Calculated properties

Mg2HfTi3O10 in Cm, #8; HSE06 hybrid DFT; calculated band-gap energy: 4.59 eV
wurtzite AlAs(11-20), t_film = 10.0 Å; DFT (PBEsol); calculated band-gap energy: 1.49 eV [observed: bulk AlAs (cubic, F-43m): band gap 2.16 eV (indirect)]
WNbCo3Al3 in P4mm; MS1; calculated band-gap energy: 0.00 eV
MgSc5Se6(010) in C2/m, #12, t_film = 17.2 Å; r2SCAN meta-GGA; calculated band-gap energy: 0.00 eV
CuGaSe2 in I-42m, #121; DFT (PBEsol); calculated band-gap energy: 1.18 eV [observed: CuGaSe2 (chalcopyrite, I-42d): band gap 1.68 eV (300 K)]
ScAgTe2 in P-421m, (001) surface, 4.6 Å film; HISS+SOC; calculated band-gap energy: 2.46 eV
PtGaSi in P4/nmm, (101) surface, 10.1 Å film; mTASK; calculated band-gap energy: 0.00 eV
GeP in P-3m1, #164; rev-vdW-DF2; calculated band-gap energy: 0.00 eV [observed: GeP (C2/m): band gap 0.9 eV]
Ti2MoPd(110) in Fm-3m, #225, t_film = 11.0 Å; HSE12s; calculated band-gap energy: 0.00 eV
Sc2Co2Zn(100) in Immm, #71, t_film = 9.8 Å; r2SCAN meta-GGA; calculated band-gap energy: 0.00 eV
Sc6Zn5Sn, (010) film, parent-cubic {110} orientation, with a thickness of about 7 Å; HISS+SOC; calculated band-gap energy: 0.00 eV
LaN2 in Fm-3m, #225; HSE06 hybrid DFT; calculated band-gap energy: 0.00 eV
Sc6S5 in C2/m, (110) surface, 5.2 Å film; DFT (PBEsol); calculated band-gap energy: 0.00 eV
V3Ag2(110) in I4/mmm, #139, t_film = 8.5 Å; BLYP; calculated band-gap energy: 0.00 eV
TaNiGa(11-20) in P-6m2, #187, t_film = 4.1 Å; r2SCAN meta-GGA; calculated band-gap energy: 0.00 eV
ordered Sr0.375Ca0.625(11-20) in R-3m, #166, t_film = 8.0 Å; DFT (PBEsol); calculated band-gap energy: 0.00 eV
CaMgAgGa(110) in F-43m, #216, t_film = 12.2 Å; HSEsol; calculated band-gap energy: 0.00 eV
Pt2Cu3 in P42/m, #84; WC; calculated band-gap energy: 0.00 eV
Mg4RhPd2Au(11-20) in R-3m, #166, t_film = 4.5 Å; HSE06 hybrid DFT; calculated band-gap energy: 0.00 eV
Pd8SbTe2, (100) film, thickness: approx. 7 Å, indexing: ordered cell, substitution: Se for outermost Te; WC; calculated band-gap energy: 0.00 eV
Nb2Pd(100) in Fmmm, #69, t_film = 7.2 Å; HISS+SOC; calculated band-gap energy: 0.00 eV
NpN in Fm-3m; HSE06 hybrid DFT; calculated band-gap energy: 0.00 eV [observed: band gap 0 eV (NaCl type, metallic, no gap)]
NbSn(010) in Cmcm, #63, t_film = 10.2 Å; r2SCAN meta-GGA; calculated band-gap energy: 0.00 eV
Rb3Te2Se in P3, #143; r2SCAN meta-GGA; calculated band-gap energy: 0.79 eV